Calculated properties

- Co₂PdPtNi₂ intermetallic (No. 156), uniaxial strain ∥ [0001]: +1.6%: PBEsol net magnetic moment 0.92 μB per atom
- Ca (No. 229): r2SCAN volume 43.3 Å³ per atom [measured: Ca (Fm-3m): volume = 43.34 Å³/atom (diffraction)]